Crystal, Symmetry, System, experimental value, Theory, Remark, Result
Mg2As2O7, C2, -, Mg2As2O7 (C2/m): volume 11.77 Å³/atom (diffraction), r²SCAN+U, -, mean atomic volume 11.8 A^3/atom
L12 ZrPt₃, -, "(1 1 1) surface plane, slab: large", -, r2SCAN meta-GGA, -, hydrogen adsorption energy calculated with the r²SCAN functional -0.69 eV; CO adsorption energy using the regularized-restored SCAN (r²SCAN) functional -1.784 eV; E_ads(H) − E_ads(CO) (r²SCAN) 1.09 eV
barium hafnium rhenium oxide Ba₂₄Hf₅ReO₃₆, No. 147, -, -, r²SCANh, -, computed E_gap 2.35 eV
CoMnO3, R-3, -, -, r²SCAN+U, -, mean atomic volume 9.7 A^3/atom
radium tantalum oxide Ra₂Ta₂O₇, No. 63, -, -, r2SCAN meta-GGA, -, hole polaron level above the VBM 2.55 eV; hole self-trapping energy 0.90 eV
Nb₃AsTe₃, No. 176, (101̄0) surface plane, -, r2SCAN meta-GGA, -, specific surface energy 0.73 J/m^2
Ge₂Te₃, No. 166, (011̄5) surface plane, -, r²SCAN+rVV10, -, work function φ 5.16 eV
iron titanium oxide Fe₁₁Ti₅O₂₄, No. 1, -, -, r2SCAN meta-GGA, -, formation energy -2.23 eV/atom
Ga4Sb3As, P-43m, interstitial Mg, -, a hydrogen-like model (on r²SCAN+rVV10's band mass), a hydrogen-like estimate, position of the defect's donor level below E_CBM 0.01 eV; distance of the deepest charge transition level from the closer band edge 0.04 eV
silver zinc aluminum selenide AgZn₂AlSe₄, No. 121, -, -, HSE06 hybrid DFT, -, computed E_gap 2.16 eV
omeiite (OsAs₂), No. 58, -, "volume 16.66 Å³/atom (298 K, diffraction)", r²SCAN+rVV10, -, mean atomic volume 16.9 A^3/atom
sodium lithium chloride Na₂LiCl₃, No. 164, -, -, r2SCAN meta-GGA, -, net magnetization 0.00 μB per atom